DFT results

HSEsol gives ZnVO3(010) [Cmcm, orthorhombic] (10.2-Å-thick slab) a largest on-site spin moment of 0.787 μB.
optB88-vdW gives Ti2VN3(010) [P2_1/m, monoclinic] (4.4-Å-thick slab) a near-Fermi-level density of states (DOS, window half-width ≈ 0.2 eV) of 0.665 states/eV per atom.
r2SCAN predicts that Sr2Ga2Al(010) [C2/m, monoclinic] (4.6-Å-thick slab) has an E_surf of 0.71 J/m2.
vdW-DF2 predicts that Lu substituting for Ag in AgInTe2 [I-42d] (1 in 8) has a ΔE_sub of -1.22 eV.
LDA gives a neutral Al vacancy (next to 4 P) in InAl3P2As2 [P-4m2] (32-atom cell) (remark: doubtful) a total spin moment ms of the cell of 0.059 μB and a largest on-site spin moment of 0.014 μB.
r²SCAN+SOC gives a neutral Al-on-Ti antisite in ZrTi2Al5 [C2/m] (32-atom cell) a near-Fermi-level density of states (DOS, window half-width ≈ 0.4 eV) of 0.437 states/eV per atom.
r2SCAN predicts that the (110) surface of Sc2Zr2O7 [C2/m] (10.6 Å film) (remark: doubtful: the cells may differ in a second way, such as a distortion that only some of them made, so their differences needn't come from the stated change) has a calculated direct gap Eg,dir of 4.464 eV.
MACE-MPA-0 (machine-learned potential) predicts that Nb4VC5 [C2/m, monoclinic] has a minimum optical phonon frequency ω_min at the Γ point (imaginary modes negative) of 123.9 cm^-1.
r2SCAN predicts that Ti3Mo5(010) [C2/m, monoclinic] (4.5-Å-thick slab) has an E_surf of 2.58 J/m2.
PBEsol gives MgCdZn4O6 [Cmmm, orthorhombic] (remark: doubtful: it relaxed to a cell whose proportions differ from the given one's by over 8%) a transverse sound velocity vt of the polycrystalline aggregate of 3.250 km s⁻¹ and a Debye temperature from elastic wave velocities of 497.3 K.
HSE06 predicts that wurtzite-derived magnesium germanium nitride has a calculated largest energy gap near the Fermi level of 4.174 eV and a calculated ε(lowest unoccupied) − ε(highest occupied) of 4.174 eV. In experiments on MgGeN2 (Pna21), the band gap is 4.28 eV (film, optical transmittance).
EAM (force field) predicts that Ag3Cu [P4/nmm, tetragonal] has an average volume per atom of 15.7 Å^3/atom.